First-principles data

| Formula | Space group | Case | observed | Theory | Remark | Result |
|---|---|---|---|---|---|---|
| LaYSc2Ge2O10 | C2 | - | - | MACE-MPA-0 (machine-learned potential) | doubtful: the cell and its end members may not have kept one structure | energy of mixing ΔE_mix (reference states: LaScGeO5 and YScGeO5, both in space group C2/c) -0.384 meV atom⁻¹ |
| YZr4O9 | P1 | at 5 GPa | - | HSE | - | V/N 12 Å3/atom |
| 2H-YCuO2 | P63/mmc | +0.8% biaxial strain in the (10-10) plane | unstrained YCuO2 (P63/mmc): a = 3.522, c = 11.42 Å (powder) | r²SCAN | - | length of lattice vector c 11.46 Å; calculated density 4.945 g/cm³; mean nearest-neighbour distance 1.940 Å; minimum first-shell coordination distance d_min of Y 2.282 Å; largest Y–ligand distance in the first coordination shell 2.293 Å; (10-10) out-of-plane strain -0.669 % |
| CaPdAlSi2 | No. 119 | biaxial ε∥ = +2.4%, (100) plane | - | GGA-PBEsol | - | V/N 18 Å3/atom |
| V8NiPd2Pt | C2/m | - | - | GGA-PBEsol | - | ΔHf -0.2 eV/atom |
| MgZr3 | No. 139 | biaxial ε∥ = +0.75%, (001) plane | - | r²SCAN | doubtful: the average over energy may be far from the value at the Fermi level itself, and can even change the other way | electronic DOS in a window of about ±0.2 eV centered on the Fermi energy 0.784 states/eV per atom |
| Ni2ZnGe | P4/mmm | - | - | N12 | without LO-TO splitting | maximum zone-center phonon frequency (no LO-TO splitting) 252 1/cm |
| ordered CdGe0.5Si0.5AsP | No. 5 | - | - | r2SCAN+SOC | - | average electron effective mass 0.10 m_e |
| MgCd3SSe3 | R3m | +2% biaxial strain in the (0001) plane, other dimensions held | - | HSE | without LO-TO splitting | maximum zone-center phonon frequency (no LO-TO splitting) 295 1/cm |
| BiScF6 | R-3 | - | - | HSE | doubtful | average electron effective mass 0.94 m_e |
| Zr2TiAl | Fm-3m | - | - | LDA | doubtful | ΔHf -0.2 eV/atom |
| ZrWNb2N4 | No. 156 | - | - | GGA-PBEsol | - | resistivity ρ at 300 K 75 micro-ohm cm |